DFT results

Task: estimate the HSE06 with spin-orbit coupling result for Cs2Sn2O3 (space group I213, cubic).
Answer: excess of the least direct gap over the band gap by HSE06 with spin-orbit coupling 0.00 eV and narrowing of HSE06's band gap by spin-orbit coupling 0.09 eV

Q: What does RPBE give for KW3Te3(10-10) surface (space group P63/m, hexagonal) (remark: on (10−10), next to Te and W)?
A: The energy of H2's fragments side by side in RPBE is 1.97 eV.

Q: What does DFT (r2SCAN) give for KCo2Al9 (space group P6/mmm)?
A: The shear modulus is 61 GPa and the Young's modulus is 147 GPa.

Q: What does HSE06+D3 give for Ba4Cu2MgScO5Te2F (space group P4/nmm, tetragonal)?
A: The calculated band gap is 2.10 eV.

Q: What does DFT (r2SCAN) give for PdPtBi2 (space group Cmcm, orthorhombic)?
A: The density is 13.56 g/cm³, the energy above competing phases is 141 meV/atom, the cohesive energy is 3.74 eV/atom and the states at Fermi level is 0.41 per eV per atom.

Task: estimate the DFT (r2SCAN) result for a neutral Te vacancy (V_Te) in Ca16Si3Sb2Te7 (space group P1, triclinic).
Answer: change of the net moment by a vacancy 0.00 μB

Task: estimate the the study of doping limits (r²SCAN, against HSE06's band edges) result for orthorhombic ZnSiN2 (space group Pna21).
Answer: p-type doping limit above the valence-band top 1.44 eV and n-type doping limit below the conduction-band bottom 0.75 eV

Q: What does DFT (r2SCAN) give for Li2Sc2Zr5N8 (space group P3m1, trigonal)?
A: The volume is 11.3 Å³/atom.

Q: What does DFT (r2SCAN) give for Na2GaAlSe4(1 1 0) surface (space group I-42m, tetragonal)?
A: The surface energy is 0.18 J/m2.

Task: estimate the DFT (r2SCAN) result for a neutral O vacancy in PbSc4Hf2O12 (space group P-1).
Answer: change of the net moment by a vacancy 0.00 μB

Task: estimate the hybrid DFT (HSE06) result for BaNb2O6 (space group P-3, trigonal).
Answer: calculated band gap 5.35 eV
In the lab, BaNb2O6 (C2221) shows a band gap of 3.77 eV (powder, diffuse reflectance).

Q: What does DFT (r2SCAN) give for LiMgAs (space group F-43m)?
A: The volume is 19.5 Å³/atom.